Sn4Ru4Sr3 (I-42m, #121), neutral point defect V(Ru), periodic cell with 33 atoms; optB88-vdW; average DOS within approximately ±0.4 eV of the Fermi level 0.670 states/eV per atom
Al2Ag3Au3 (P-62m, #189), point defect Cu(Au), on 1 of 9 sublattice sites; PBEsol; average DOS within approximately ±0.4 eV of the Fermi level 0.212 states/eV per atom
Ca2SnO4 (calcium orthostannate) (Pbam, #55), point defect Na(Ca), on 1 of 8 sublattice sites; BLYP (remark: doubtful: it includes the strain energy of another functional's geometry); ΔE_sub 4.8 eV
Sn4PtS5Se5 (Cm), sheet, 2 layers; optPBE-vdW (remark: doubtful); ionization potential (IP) 6.1 eV
Al2IrTi (I-4m2, #119), (1 0 0) face, film thickness 5.8 Å; MS-B86bl; average DOS within approximately ±0.2 eV of the Fermi level 0.653 states/eV per atom
6H-barium titanate, point defect Se(O) (site 1 of 2), on 1 of 18 sublattice sites; optB88-vdW; calculated widest DOS gap near the Fermi level EF 0.637 eV; calculated E_LUMO − E_HOMO 0.637 eV [measured: undoped BaTiO3 (perovskite): band gap 3.4 eV (thermal gap (electron-hole ionisation enthalpy), extrapolated to 0 K)]
PbGaIO6 (P312, #149), (11-20) face, film thickness 10.3 Å; PBEsol; ionization potential (IP) 7.2 eV
Cd5Se2STe2 (Imm2, #44); r2SCAN; hole effective mass mh* harmonically averaged over directions 0.453 mₑ; E_mix (ref. Cd5S3Te2 and Cd5Se3Te2, both Imm2) 1.675 meV atom⁻¹
SnNi3Pt4 (I4/mmm, #139), (1 0 0) face, film thickness 9.7 Å; PBEsol; surface energy γ 2.1 J m⁻²
As2Se3 (Pnma); PBEsol; formation energy -0.1 eV per atom [measured: As2Se3 (P21/c): formation enthalpy -85.9 kJ/mol (at 298 K, by fluorine combustion calorimetry)]
MnIr2Al4 (R-3m), (0001) surface, 6.7 Å film; optB88-vdW (remark: doubtful: it includes the strain energy of another functional's geometry); surface energy γ 1.9 J m⁻²
Cu5Ag (Cmmm, #65), (1 0 0) face, film thickness 10.9 Å; LDA (remark: doubtful: it includes the strain energy of another functional's geometry); surface energy γ 1.7 J m⁻²
Ge2SbTe4 (C2/m, #12); PET-OMat-S (machine-learned potential); formation energy 0.0 eV per atom
WCoSrBaO6 (F-43m, #216), neutral point defect Sr(Ba), periodic cell with 40 atoms; LDA (remark: not the ground state); average DOS within approximately ±0.4 eV of the Fermi level 0.343 states/eV per atom; spin polarization near EF -90.95 %; net μ_spin per cell 12 μB; maximum local spin moment 2.531 μB
Zn2OSe (I-42d, #122), (1 1 0) face, film thickness 7.2 Å; SG4 (remark: doubtful: it includes the strain energy of another functional's geometry); surface energy γ 0.5 J m⁻²
AlSc3Cu4Sr4N4 (I4mm, #107); SevenNet-0 (machine-learned potential); modulus of rigidity (Hill average) 14.31 GPa; polycrystalline Young's modulus (Hill) 39.85 GPa; highest Γ-point phonon frequency of the simulation cell 723.7 cm-1; E_mix (ref. SrCuAlN and SrCuScN, both P4/nmm) 6.097 meV atom⁻¹; Hill-averaged Poisson ratio 0.393; speed of sound (longitudinal, polycrystalline) 4.320 km/s
CdBeSe2 (Pmn21, #31), (1 0 0) face, film thickness 5.8 Å; r2SCAN; electron affinity χ 3.6 eV
Pd6AuAg (P4/mmm), Ni substituting for Pd (next to 4 Ag and 8 Pd), 1 in 24; r2SCAN; ΔE_sub 0.3 eV
BaLiSb (P63/mmc, #194), neutral point defect V(Li), relative to the pure elements, supercell of 24 atoms; LDA (remark: doubtful: it includes the strain energy of another functional's geometry); ΔEf 1.6 eV
Ti8C2N3 (C2/m, #12), (1 1 0) face, film thickness 5.1 Å; HSE06; calculated bandgap 0.0 eV
Bi4Mg5Sr (P-3m1, #164), point defect La(Sr), on 1 of 4 sublattice sites; r2SCAN; calculated widest DOS gap near the Fermi level EF 0.518 eV; calculated E_LUMO − E_HOMO 0.000 eV
ZnTiHfN (Cmcm, #63); r2SCAN; calculated bandgap 0.0 eV
Rh3Pt (P63/mmc), (0001) surface, 8.8 Å film; HSE06; calculated bandgap 0.0 eV
HgCd2SSe2 (I-4m2, #119), (1 0 0) face, film thickness 4.3 Å; TASK; ionization potential (IP) 5.7 eV
Pt6FeCr (P4/mmm, #123), point defect Mn(Fe), on 1 of 4 sublattice sites; PBEsol; average DOS within approximately ±0.4 eV of the Fermi level 1.141 states/eV per atom; spin polarization near EF 17.96 %; net μ_spin per cell 28.07 μB; maximum local spin moment 3.747 μB
ZnCuNiTi (F-43m, #216), point defect Cd(Cu), on 1 of 8 sublattice sites; r2SCAN; average DOS within approximately ±0.4 eV of the Fermi level 0.666 states/eV per atom
Hf2SnGeO8 (Pmmm), neutral Hf vacancy (site 2 of 3), 24-atom cell; PBEsol; calculated widest DOS gap near the Fermi level EF 2.073 eV; calculated E_LUMO − E_HOMO 0.000 eV
TiZr2HfN4 (P-6m2, #187), point defect W(Ti), on 1 of 4 sublattice sites; HSE06; average DOS within approximately ±0.4 eV of the Fermi level 0.249 states/eV per atom
ErPtSb (F-43m); PBEsol; average DOS within approximately ±0.4 eV of the Fermi level 1.800 states/eV per atom; spin polarization near EF -84.36 %; maximum local spin moment 2.661 μB
NiScLaP2 (P63mc, #186), neutral point defect V(Ni), relative to the pure elements, supercell of 30 atoms; SevenNet-l3i5 (machine-learned potential); ΔEf 0.9 eV
M'-type gadolinium tantalate, point defect Sn(Ta), on 1 of 4 sublattice sites; r2SCAN; calculated widest DOS gap near the Fermi level EF 4.383 eV; calculated E_LUMO − E_HOMO 0.000 eV
PtCs4O4 (C2/m, #12), (0 1 0) face, film thickness 6.6 Å; MACE-MPA-0 (machine-learned potential); surface energy γ 0.3 J m⁻²